Computed values

DFT (r2SCAN) predicts that ordered InSb0.5As0.5 [No. 115] has an atomic volume of 31.8 Å³/atom.
DFT (LDA) predicts that O6PdPt2Sr [No. 65] ((100) plane strained biaxially by +4.5%) has a mean density of states in a window of roughly ±0.2 eV centred on E_F of 0.363 states/eV per atom.
SevenNet-0 (machine-learned potential) predicts that Hf2N4NbZr [No. 123] (remark: without LO-TO splitting) has a highest Γ-point phonon frequency of 528 cm^-1.
MS2 predicts that C11b Cr2Al [I4/mmm] (+1.6% biaxial strain in the (110) plane) has a mean density of states in a window of roughly ±0.2 eV centred on E_F of 0.701 states/eV per atom, a mean Fermi velocity ⟨v_F⟩ of 3.345 10⁵ m/s, a total energy per atom referenced to zero strain of 7.598 meV per atom and an average in-plane normal stress (+ tensile, − compressive) of 6.057 GPa.
DFT (PBEsol) predicts that Ga3InP3Sb [No. 156] ((11-20) plane strained biaxially by -0.8%) has an atomic volume of 23.2 Å³/atom.
PET-OMat-S (machine-learned potential) predicts that ordered MoSn1.5Si0.5 [No. 42] has an atomic volume of 19.7 Å³/atom.
DFT (r2SCAN) gives TaNb4Mo [Cmmm] (+2% uniaxial strain along [100]) an atomic volume of 17.7 Å³/atom.
DFT (PBEsol) predicts that AlBaGa2Zn [No. 119] (+2% axial strain along [001] at fixed cross-section) (remark: without LO-TO splitting) has a highest Γ-point phonon frequency of 244 cm^-1.
DFT (PBEsol) predicts that SSeTe2Zn4 [No. 121] has a direction-averaged hole mass m_h (harmonic mean) of 0.211 m_0, a Hill shear modulus of 26.97 GPa, a Hill-averaged Young's modulus of 70.22 GPa, a stiffness matrix element C11 of 82.72 GPa, a stiffness matrix element C12 of 47.88 GPa and a stiffness matrix element C13 of 47.38 GPa.
r2SCAN+SOC gives As2Bi2TiZr3 [No. 156] (in the Zr3TiBi2P2 lattice) a mean density of states in a window of roughly ±0.2 eV centred on E_F of 0.274 states/eV per atom.
hybrid DFT (HSE06) predicts that ScNiF6 [P-1] (on the lattice of ScPtF6) has a maximum site-projected spin moment of 2.385 μB.
DFT (r2SCAN) predicts that HfTaGe [Ima2] has a formation energy per atom of -0.52 eV atom⁻¹.
DFT (LDA) predicts that MnSe2 [No. 194] (in the VSe2 lattice) has a mean density of states in a window of roughly ±0.2 eV centred on E_F of 0.773 states/eV per atom, a spin polarization around the Fermi energy of 61.32 % and a maximum site-projected spin moment of 1.322 μB. In the lab, unstrained MnSe2 (cubic, Pa-3) shows an ordered moment of 5 μB (for Mn, 4.2 K).
DFT (PBEsol) predicts that N2SeTh2 [No. 164] (uniaxially strained by -2% along [1-100]) has a total energy per atom referenced to zero strain of 3.661 meV per atom and a σ (uniaxial, tension positive) of -2.877 GPa.
rigid-ion Morse (force field) predicts that lime (CaO) (uniaxially strained by +1.5% along [110]) has an atomic volume of 13.7 Å³/atom. Measurements on unstrained CaO (Fm-3m) find a volume of 13.95 Å³/atom (298 K, diffraction).
HSE06+D3(BJ) gives Ga3In3SSe5 [No. 8] an atomic volume of 25.5 Å³/atom.
hybrid DFT (HSE06) predicts that BaIr2BP [I4mm] has a mean density of states in a window of roughly ±0.2 eV centred on E_F of 0.200 states/eV per atom.
PET-OMat-S (machine-learned potential) gives As4Fe3IrRb2 [No. 21] a Hill shear modulus of 23.06 GPa, a Hill-averaged Young's modulus of 57.92 GPa, a maximum zone-centre vibrational frequency of the computational cell of 304.4 cm^-1, an excess enthalpy over a mechanical mixture of I4/mmm RbIr2As2 and I4/mmm RbFe2As2 of -2.227 meV per atom, a Poisson's ratio (Voigt–Reuss–Hill average) of 0.256 and a polycrystalline longitudinal sound velocity of 3.321 km/s.
DFT (r2SCAN) predicts that ordered Mo0.5W0.5Ge2 [No. 65] (at p = 6 GPa) has an atomic volume of 14.6 Å³/atom.
DFT (PBEsol) predicts that Ni8Sn [No. 139] (remark: without LO-TO splitting) has a highest Γ-point phonon frequency of 281 cm^-1.
hybrid DFT (HSE06) gives Br2ClIn2Na [No. 139] a computed bandgap energy of 2.45 eV.
DFT (r2SCAN) gives Rh2TiZn [No. 225] an atomic volume of 13.8 Å³/atom.
r2SCAN-L predicts that CoNi5 [No. 123] has a total magnetic moment per atom of 0.82 μB/atom.
DFT (PBEsol) predicts that LiInO2 [R-3m] has an ε(0) of 27.5.
optB86b-vdW predicts that OZn [No. 216] (uniaxially strained by -0.8% along [110]) has an atomic volume of 12.1 Å³/atom. In experiments on unstrained OZn (P63mc), the volume is 11.90 Å³/atom (293 K, diffraction).
DFT (r2SCAN) predicts that Pd5Ta4Zn [No. 65] has a lowest zone-center optical phonon frequency (negative if imaginary) of 72.94 cm^-1.
hybrid DFT (HSE06) predicts that ordered Mg0.5Cd0.5Se [No. 115] (-3.6% biaxial strain parallel to (001), zero out-of-plane strain) has a computed direct gap E_g,dir of 2.692 eV.
DFT (LDA) predicts that Cd2Ir [No. 225] (remark: without LO-TO splitting) has a highest Γ-point phonon frequency of 160 cm^-1.
vdW-DF3-opt1 gives CdF6Zr [No. 225] an atomic volume of 18.9 Å³/atom.
mBJ gives ordered MgS0.2Se0.8 [No. 139] a computed bandgap energy of 2.95 eV.
MACE-MPA-0 (machine-learned potential) predicts that GaPd2Zr [No. 194] has a stiffness matrix element C44 of 44.97 GPa, a Poisson's ratio (Voigt–Reuss–Hill average) of 0.335, a polycrystalline longitudinal sound velocity of 4.900 km/s, a speed of sound (shear waves, polycrystal) of 2.438 km/s and a Debye characteristic temperature from elastic data of 313.9 K.
DFT (r2SCAN) predicts that GaGe2InSr2Zn4 [No. 38] (remark: without LO-TO splitting) has a highest Γ-point phonon frequency of 224 cm^-1.